Computed values

Cs3LiHg2F9 [P-3m1] by DFT (r2SCAN) → μ_Hg 0.16 Bohr magnetons
Cs6SI2Cl2 [C2/m, no. 12] by DFT (r2SCAN) → r2SCAN band gap without spin-orbit coupling 2.30 eV
CeCs2AsS3Cl2 [Pnma, no. 62] by r²SCAN+rVV10 → saturation magnetisation μ_0M_s 0.043 T
barium orthoborate [C2/m, no. 12] by DFT (r2SCAN) → C44 22.4 GPa, C55 39.1 GPa, C66 25.2 GPa, C15 24.9 GPa, C25 0.2 GPa, C35 -2.8 GPa
Ga6RhY2 [P-3m1, no. 164] by DFT (r2SCAN) → formation energy from the elements -0.6 eV atom⁻¹
Sn3CoHf5 [P63/mcm, no. 193] by DFT (r2SCAN) → DOS at EF 0.67 per eV per atom
IrYB [P-6m2, no. 187] by DFT (r2SCAN) → bare Drude plasma energy 5.60 eV, lowest principal unscreened plasma frequency 4.06 eV, position of the lowest plasmon resonance 9.78 eV, solar absorptance of an opaque sample 45 %, luminous transmittance T_lum for a 10 nm thin film 36 %, width of the hyperbolic frequency range 0.00 eV
praseodymium diarsenide [P21/c, no. 14] by DFT (r2SCAN) → C46 -2.4 GPa
Zn3In2F8 [C2/m] by r²SCAN+rVV10 → bulk modulus K 23 GPa
InAg2AsTe4 [I-4, no. 82] by r²SCAN+rVV10 → me* (DOS) 0.60 mₑ, effective density of states in the conduction band at 300 K 1.2e+19 cm^-3, splitting between the lowest and second-lowest conduction bands 0.33 eV, hole eff. mass 0.79 mₑ, hole density-of-states effective mass 2.4 mₑ, VB effective density of states at 300 K 9.4e+19 cm^-3
PdTiZr2 [P4/mmm, no. 123] by DFT (r2SCAN) → Im ε_inter at ħω = 0.5 eV 88, Im ε_inter at ħω = 0.75 eV 56, Im ε_inter at ħω = 1 eV 44, Im ε_inter at ħω = 1.25 eV 38, Im ε_inter at ħω = 1.5 eV 33, Im ε_inter at ħω = 2 eV 20
CaK3Rb3Br8 [R-3m, no. 166] by r²SCAN+rVV10 → K NQCC (absolute value) 1.20 MHz, highest nuclear quadrupole resonance frequency of potassium 0.628 MHz, EFG Vzz (Ca) 0.163 ×10²¹ V/m², Ca-site field-gradient asymmetry parameter 0.00, Ca NQCC (absolute value) 0.161 MHz, highest nuclear quadrupole resonance frequency of calcium 0.034 MHz
RaAlBO3F2 [P-62c, no. 190] by DFT (r2SCAN) → closest B–O contact distance 1.37 Å, closest Al–O contact distance 1.79 Å, closest Al–F contact distance 1.85 Å, closest Ra–F contact distance 2.91 Å
MgCu2Zn [Fm-3m] by DFT (r2SCAN) → shear modulus μ 40.0 GPa, elastic modulus (E) 106 GPa, Poisson coefficient 0.33, density ρ 6.65 g/cm3, bulk modulus under hydrostatic loading 102 GPa, universal anisotropy factor AU 4.9
cesium tetragermanate [P63/m, no. 176] by DFT (r2SCAN) → 5p-projected electron count per Cs site in the occupied bands 5.9, centroid of the occupied Cs 5p PDOS (E_VBM = 0) -5.96 eV, 4s-projected electron count per Ge site in the occupied bands 0.5, centroid of the occupied Ge 4s PDOS (E_VBM = 0) -7.59 eV, 4p-projected electron count per Ge site in the occupied bands 1.0, centroid of the occupied Ge 4p PDOS (E_VBM = 0) -4.39 eV
C8H20NiO4P2S4 [P21/c, no. 14] by r²SCAN+rVV10 → 3d-projected electron count per Ni site in the occupied bands 8.8, centroid of the occupied Ni 3d PDOS (E_VBM = 0) -0.96 eV, 1s-projected electron count per H site in the occupied bands 0.7, centroid of the occupied H 1s PDOS (E_VBM = 0) -5.85 eV, 2p-projected electron count per C site in the occupied bands 3.0, centroid of the occupied C 2p PDOS (E_VBM = 0) -5.95 eV
SnBi6O12 [R-3, no. 148] by DFT (r2SCAN) → maximum ρλ over the transport axes 83.4 ×10⁻¹⁶ Ω m², transport spin polarization -68 %
In5PdSc [P4/mmm, no. 123] by DFT (r2SCAN) → shear modulus μ 25.6 GPa, elastic modulus (E) 68.9 GPa, Poisson coefficient 0.34, density ρ 7.72 g/cm3, bulk modulus under hydrostatic loading 73.4 GPa, universal anisotropy factor AU 0.33
CuMgScS3 [P21/m] by DFT (r2SCAN) → electron effective mass m* 0.59 mₑ
BaMg2Cu [Cmcm] by DFT (r2SCAN) → Im ε_inter at ħω = 3 eV 6.0, Im ε_inter at ħω = 5 eV 2.6
LaCaTe2 [P63/mmc, no. 194] by r²SCAN+rVV10 → optical absorption per unit volume of a small spherical particle in water between 400 and 700 nm 6.8 μm²/μm³, optical absorption per unit volume of a small spherical particle in water between 700 and 1350 nm 8.6 μm²/μm³
SnGa3Pt2Ca2 [Cm, no. 8] by DFT (r2SCAN) → formation energy from the elements -0.8 eV atom⁻¹
double perovskite NbSmSr2O6 by DFT (r2SCAN) → electron effective mass m* 0.94 mₑ
Pt4Sb [Imma, no. 74] by DFT (r2SCAN) → optical absorption per unit volume of a small spherical particle in water between 400 and 700 nm 11 μm²/μm³, optical absorption per unit volume of a small spherical particle in water between 700 and 1350 nm 3.5 μm²/μm³
ZnNa2O2 [P21/c, no. 14] by DFT (r2SCAN) → V/N 13 Å³ per atom
ScPd [Pnma] by DFT (r2SCAN) → formation energy from the elements -0.9 eV atom⁻¹; vs experiment: ScPd (Pm-3m): formation enthalpy = -178 kJ/mol (give or take 0.023, by direct synthesis calorimetry)
Ir3Nd2Ge5 [Ibam, no. 72] by DFT (r2SCAN) → N_5d(EF) of Nd in states/(eV·Nd atom) 0.43, N_5d(EF) of Ir in states/(eV·Ir atom) 0.36, N_4s(EF) of Ge in states/(eV·Ge atom) 0.030, N_4p(EF) of Ge in states/(eV·Ge atom) 0.23
PtNiBi2O6 [R3, no. 146] by r²SCAN+U → bulk modulus K 127 GPa
Ga3La10As3 [P-62m, no. 189] by DFT (r2SCAN) → paramagnetic Curie–Weiss temperature 15 K
CrPSe3S [C2/m] by hybrid DFT (HSE06) → calculated band gap 1.3 eV
Fe5Ir [Cmmm], 193Ir Mössbauer spectrum by DFT (r2SCAN) → isomer shift (IS) at the Ir site relative to Ir metal 0.87 mm/s
Sc5Nb [Cmmm] by DFT (r2SCAN) → plasma frequency ωp 2.30 eV, √⟨v_F²⟩ 2.10 ×10⁵ m/s, ρ0λ product 21.1 ×10⁻¹⁶ Ω m², minimum plasma frequency 2.04 eV, plasma frequency along the direction where it is highest 2.48 eV, resistivity–mean free path product along the best axis 17.8 ×10⁻¹⁶ Ω m²